First-principles data

Sr2RhGa intermetallic (No. 160) / r2SCAN, for the best-conducting or the mean polarisation / energy of the first plasmon for the polarisation of highest conductivity or averaged over polarisations: 5.26 eV
yttrium palladium arsenide (YPd7As2) (No. 139), (001) surface plane / r2SCAN meta-GGA / surface formation energy: 0.93 J/m²
Pt3Cd2 intermetallic (No. 139) / r2SCAN meta-GGA / calculated bandgap energy: 0.00 eV
copper zinc gallium telluride (CuZn2GaTe4) (No. 121) / AMSET without the carriers' screening of phonons (r2SCAN's bands fitted to HSE06's, with spin-orbit coupling) / relative contribution of polar optical phonons to hole scattering in the pure crystal at 900 K: 92 % / AMSET peak σS² along the most favorable axis divided by σS² along the least favorable axis at equal p-type doping and 900 K: 1.1 / p-type PF_max (AMSET, best axis, 900 K): 25.8 μW/(cm K²) / AMSET electrical conductivity at 900 K for a hole concentration of 10¹⁹ cm⁻³: 48 S/cm / AMSET-calculated mobility at 900 K for a hole concentration of 10¹⁹ cm⁻³: 30 cm2/V·s
PbMg2O4 (Fd-3m) / HSE06 hybrid DFT / calculated bandgap energy: 2.12 eV
dysprosium zirconium sulfide (Dy2ZrS5) (No. 62) / Boltzmann equation in r2SCAN / wave-like tunneling fraction of the lattice thermal conductivity at 300 K from the Boltzmann transport equation with r2SCAN: 9.18 % / κ_L anisotropy (max/min) at 300 K from the r²SCAN phonon BTE: 1.42 / minimum principal component of κ_ph(300 K) from the BTE at the r²SCAN level: 2.26 W/mK / mean phonon Γ/ω at 300 K (r2SCAN BTE): 1.94 % / avg. lattice thermal conductivity (LTC) at 300 K with the r2SCAN meta-GGA: 2.79 W/mK
La5SbTe4 (No. 139), (001) surface plane / r2SCAN+rVV10 / work function: 2.75 eV
Li3PrS3 (R-3) / r2SCAN meta-GGA / ρ_calc: 2.93 g/cm³ / E_compound − E_competing phases: 28 meV atom⁻¹
Y5Au2 intermetallic (No. 15), (100) surface plane / r2SCAN meta-GGA / work function: 2.89 eV
magnesium zinc telluride (MgZn3Te4) (No. 121), (102) surface plane / r2SCAN meta-GGA / ionization potential (IP): 5.58 eV
lanthanum bismuth oxide (La3BiO6) (No. 148), temperature: 300 / Boltzmann equation in PBEsol / average lattice thermal conductivity at 300 K from the Boltzmann transport equation (PBEsol): 2.63 W/mK / smallest eigenvalue of κ_lat (PBEsol, phonon BTE, T = 300 K): 2.38 W/mK / PBEsol-BTE phonon thermal conductivity anisotropy factor (maximum/minimum) at T = 300 K: 1.16 / PBEsol-BTE average phonon linewidth normalized by frequency at 300 K: 4.82 % / fraction of lattice thermal conductivity due to wave-like tunneling at 300 K from the Boltzmann transport equation with PBEsol: 22.62 %
thortveitite-type dicalcium diarsenate, (110) surface plane / r2SCAN meta-GGA / surface formation energy: 0.66 J/m²
tetraindium tritelluride (In4Te3) (No. 58), (010) surface plane / r2SCAN+rVV10 / ionization potential (IP): 4.86 eV
Ba3SrCa2W2O12 (No. 1) / r2SCAN+rVV10 / formation energy per atom: -3.12 eV/atom
Sr2Nb2O7 (P-1) / G0W0@r2SCAN (with r2SCAN's spin-orbit coupling added) / calculated lowest direct G₀W₀ quasiparticle gap including SOC: 5.63 eV / calculated G0W0+SOC direct–fundamental gap difference: 0.00 eV
anti-Ruddlesden-Popper Sr4P2O (No. 139) / r2SCAN+rVV10 / splitting between the lowest and next conduction bands at the conduction band minimum: 0.80 eV / closest approach in energy of the top valence band to the next lower band around the VBM: 0.00 eV / hole effective mass in the lightest direction: 0.79 m_e / maximum eigenvalue of the hole effective-mass tensor: 1.51 m_e / absolute VBM offset between spin channels: 0.00 eV / VB1–VB2 splitting at the VBM: 0.06 eV
NiInSb (F-43m), (210) surface, no spin / DFT-LDA / surface formation energy: 0.90 J/m²
indium telluride (In5Te6) (No. 12) / a learned potential, harmonic, on a structure that the potential relaxed and DFT didn't / lowest Γ-point optical phonon frequency from a machine-learned potential (negative if imaginary): 45 1/cm / maximum phonon frequency at Γ from a machine-learned interatomic potential (no NAC): 145 1/cm / lowest phonon frequency at cell-doubling wavevectors from a machine-learning potential (negative if imaginary): 30 1/cm / largest imaginary phonon frequency from a machine-learning potential (given as negative, 0 if none): 0 1/cm / highest phonon frequency from a machine-learned interatomic potential: 147 1/cm / first moment of the normalised phonon DOS from a machine-learned potential: 89 1/cm
samarium thorium nitride (SmTh3N4) (No. 221), (100) surface plane / r2SCAN meta-GGA / surface formation energy: 1.22 J/m²
YOsB2 (Pnma), (210) surface / r2SCAN meta-GGA / surface formation energy: 2.02 J/m²
beta-ZnP2 (P21/c) / r2SCAN meta-GGA / bulk modulus K: 76 GPa [expt.: bulk modulus = 64.5 GPa (single crystal, ultrasonic velocities)]
Sr2Zn3O5 (Immm), (105) surface / r2SCAN meta-GGA / surface formation energy: 0.86 J/m²
iron iridium oxide (FeIrO4) (No. 109), temperature: 300, mass of: Ir, mass: 55.9 / Boltzmann equation in r2SCAN+U, with Ir's mass set to 55.9 (remark: without scattering by electrons or spins) / r2SCAN+U Boltzmann-transport lattice thermal conductivity κ_lat at 300 K, averaged over x, y and z, with the mass of one element artificially changed: 15.85 W/mK / largest principal value of the r2SCAN+U BTE lattice thermal conductivity tensor at 300 K after mass substitution on one element: 16.22 W/mK / lattice thermal conductivity along the least conductive direction at 300 K (BTE, r2SCAN+U, atomic mass of one element modified): 15.67 W/mK / ratio of highest to lowest directional lattice thermal conductivity at 300 K from the Boltzmann transport equation with r2SCAN+U and a modified atomic mass for one element: 1.03 / average isotopically pure lattice thermal conductivity at 300 K (BTE, r2SCAN+U, atomic mass of one element modified): 15.91 W/mK / κ_lat(300 K) along the a axis from the BTE with r2SCAN+U force constants and mass substitution on one element: 15.67 W/mK
yttrium indium sulfide (Y8InS4) (No. 87) / r2SCAN meta-GGA / formation energy per atom: -1.46 eV/atom